crystal, symmetry, system, experiment, functional, remark, result
ordered Ca0.5Sr0.5TiO3, P4mm, "+3% biaxial strain in the (001) plane, other dimensions held", -, GGA-PBE, doubtful, mean electron mass 0.72 m_e
SnGe4STe4, R3m, -, -, rev-vdW-DF2, -, volume 27.0 Å³/atom
tetragonal Ru2Si3, -, -, "band gap = 0.44 eV (tetragonal (high-temperature), high-temperature phase, from resistivity, resistivity vs temperature)", r²SCAN, -, theoretical smallest direct gap 0.470 eV
ordered Cd0.5Zn0.5Se, P-4m2, -, -, GGA-PBEsol, -, volume 25.1 Å³/atom
Li2BeSiO4, Pc, +2.25% uniaxial strain along [010], unstrained Li2BeSiO4 (Pc): volume = 8.88 Å³/atom (diffraction), CHGNet 0.3.0+D3(BJ) (machine-learned potential), -, volume 8.8 Å³/atom
Ba2ZrSnO6, Fm-3m, -, -, GGA-PBEsol, -, volume 14.3 Å³/atom
Hf3Si3N8, R-3m, -, -, HSE06@PBE, -, theoretical smallest direct gap 3.104 eV
SrPd2As2, I4/mmm, at 4 GPa, -, PET-MAD-S 1.6 (machine-learned potential), -, volume 19.0 Å³/atom
YAg3, Fm-3m, on the lattice of YCd3, -, r²SCAN+rVV10, -, density of states within about 0.2 eV of the Fermi level 0.581 states/eV per atom; mean Fermi velocity 6.365 10⁵ m/s
monoclinic Ag2CO3, -, -1.6% uniaxial strain along [010], "unstrained Ag2CO3 (monoclinic, P21/m): band gap = 2.36 eV (powder, UV-vis diffuse reflectance)", WC, -, theoretical band gap 0.53 eV
Cs2AgCrCl6, P-3m1, +1% uniaxial strain along [11-20], -, LDA, -, "largest spin moment on one atom 3.054 μB; energy relative to the unstrained cell 0.267 meV/atom; uniaxial stress, positive in tension 0.328 GPa"
In2GaAlN4, P3m1, "+1% biaxial strain in the (0001) plane, other dimensions held", -, HSE06@PBE, -, theoretical band gap 1.48 eV
Ga3AsSb2, P3m1, -, -, PW91, doubtful: it includes the strain energy of another functional's geometry, energy of formation -0.21 eV/atom
Mo3VS8, Imm2, -, -, PBE+D3(BJ), -, lattice constant a 3.146 Å; lattice constant b 23.72 Å; lattice constant c 5.456 Å; density 4.855 g/cm³; mean distance to the nearest neighbour 2.374 Å; shortest distance from S to its first shell of neighbours 2.338 Å
tetragonal perovskite PbTiO3, -, +1.2% biaxial strain in the (100) plane, "unstrained PbTiO3 (tetragonal perovskite, P4mm): static permittivity = 200 (298 K)", GGA-PBEsol, -, static permittivity 75.6
breithauptite (NiSb), P6_3/mmc, -0.75% biaxial strain in the (0001) plane, unstrained NiSb (P63/mmc): volume = 17.22 Å³/atom (diffraction), GGA-PBE, -, volume 17.5 Å³/atom
CrB-type ScSi, -, -, "band gap = 0 eV (metallic, no gap)", GGA-PBEsol, -, theoretical band gap 0.00 eV
PdCu7, Pmm2, -, -, GGA-PBE, -, volume 12.4 Å³/atom
BaMoS3, P6_3/mmc, +0.8% biaxial strain in the (11-20) plane, -, GGA-PBEsol, -, strain normal to the (11-20) plane -0.537 %
PbZnS2, P6_3mc, -, -, GGA-PBE, -, theoretical band gap 0.90 eV
Nb3VSe6, P6_322, -, -, RPBE, -, net moment 0.20 μB/atom
ordered In0.5Al0.25Ga0.25P0.75As0.25, Pmm2, -, -, SevenNet-0+D3(BJ) (machine-learned potential), -, volume 23.3 Å³/atom
ordered ZrSi0.5Ge0.5O4, Cm, -, -, GGA-PBEsol, doubtful, mean electron mass 0.82 m_e
ZnTe, F-43m, -, "Poisson's ratio = 0.31, longitudinal speed of sound = 3.8 km/s (298 K), Debye temperature = 220 K", LDA+U, -, Poisson's ratio (Hill average) 0.296; longitudinal speed of sound in a polycrystal 3.894 km/s; transverse speed of sound in a polycrystal 2.096 km/s; elastic Debye temperature 232.9 K